Calculated properties

LiSbO3 (No. 161); HSE06; volume per atom: 10.2 Å3/atom [measured: LiSbO3 (Pnna): volume = 10.78 Å³/atom (diffraction)]